DFT results

Task: estimate the SevenNet-0 (machine-learned potential) result for tetragonal IrCo<sub>12</sub>Ga<sub>3</sub> in P4/mmm.
Answer: volume 12 Å³ per atom

Task: estimate the r2SCAN result for stannite Cu<sub>2</sub>CdGeSe<sub>4</sub> in I-42m (-3% biaxial strain in the (100) plane).
Answer: volume 23 Å³ per atom

Q: What does r2SCAN give for tetragonal TiSiP in P4/nmm (+0.5% uniaxial strain along [110])?
A: The volume is 15 Å³ per atom.

Task: estimate the PBEsol result for wolframite InTaO<sub>4</sub> in P2/c.
Answer: volume 12 Å³ per atom
In the lab, InTaO4 (P2/c) shows a volume of 11.98 Å³/atom (diffraction).

Task: estimate the r²SCAN-L result for tetragonal YbGa<sub>2</sub>Al<sub>2</sub> in I4/mmm.
Answer: volume 19 Å³ per atom

Q: What does HSE06 give for tetragonal Pt<sub>5</sub>AgSe in P4/mmm?
A: The volume is 16 Å³ per atom.

Task: estimate the r2SCAN result for AuBiF6 in Fm-3m.
Answer: volume 20 Å³ per atom

Q: What does LAK give for tetragonal ordered Ga<sub>0.5</sub>Al<sub>0.5</sub>Te in I4/mcm?
A: The volume is 32 Å³ per atom.

Task: estimate the LDA result for CaHfCl6 in R-3.
Answer: volume 24 Å³ per atom

Task: estimate the r2SCAN result for tetragonal RuTi<sub>4</sub>Al<sub>5</sub> in P4/mmm.
Answer: volume 16 Å³ per atom

Task: estimate the PBE+U result for orthorhombic Gd<sub>7</sub>Cu<sub>8</sub>Ge<sub>10</sub> in Cmmm.
Answer: volume 19 Å³ per atom

Q: What does r2SCAN give for tetragonal Hf<sub>9</sub>Ni<sub>11</sub> in I4/m?
A: The volume is 15 Å³ per atom.